[rVV10] spinel CdGa₂O₄: mean atomic volume = 12.1 Å^3/atom
[OFR2] orthorhombic MgZnTe₂ (Pmc2₁, No. 26): mean atomic volume = 30.4 Å^3/atom
[PET-OMat-S+D3(BJ) (machine-learned potential)] trigonal S (P3₂21, No. 154) (remark: doubtful: it relaxed to a cell whose proportions differ from the given one's by over 8%): mean atomic volume = 23.3 Å^3/atom; vs observed: S (Fddd): volume = 25.76 Å³/atom (298 K, diffraction)
[r²SCAN] monoclinic In₃AsSeS (C2, No. 5): mean atomic volume = 23.3 Å^3/atom
[PET-OMat-S (machine-learned potential)] orthorhombic CsMgAuS₂ (Cmme, No. 67): mean atomic volume = 28.4 Å^3/atom
[r²SCAN+D3(BJ)] monoclinic MgPbBr₄ (P2/m, No. 10): mean atomic volume = 31.0 Å^3/atom
[HSE06] Ti6Ga2C (P-62m): mean atomic volume = 14.6 Å^3/atom
[r²SCAN] orthorhombic WAlO₄ (Cmmm, No. 65): mean atomic volume = 9.9 Å^3/atom; vs observed: WAlO4 (C2/m): volume = 9.78 Å³/atom (diffraction)
[HSE06] CuInTe2 (R3m): mean atomic volume = 30.6 Å^3/atom; vs observed: CuInTe2 (I-42d): volume = 29.33 Å³/atom (diffraction)
[SCAN+rVV10] orthorhombic Sb₂S₃: mean atomic volume = 24.5 Å^3/atom; vs observed: volume = 24.38 Å³/atom (293 K, diffraction)
[PBEsol] rhombohedral Mo₃N (R3̄c, No. 167): mean atomic volume = 12.9 Å^3/atom
[r²SCAN+rVV10] PdIn (Pm-3m), -1% biaxial strain in the (111) plane: mean atomic volume = 17.1 Å^3/atom
[optB88-vdW] tetragonal NbAu₂ (I4/mmm, No. 139): mean atomic volume = 17.9 Å^3/atom; vs observed: NbAu2 (P6/mmm): volume = 16.69 Å³/atom (diffraction)
[PBEsol] orthorhombic EuMnSbF (Pmmn, No. 59): mean atomic volume = 19.5 Å^3/atom; vs observed: EuMnSbF (P4/nmm): volume = 21.93 Å³/atom (293 K, diffraction)
[r²SCAN] monoclinic PtAu₃ (C2/m, No. 12): mean atomic volume = 16.9 Å^3/atom
[PBEsol+D3] hexagonal CuCNTe (P6₃mc, No. 186): mean atomic volume = 22.9 Å^3/atom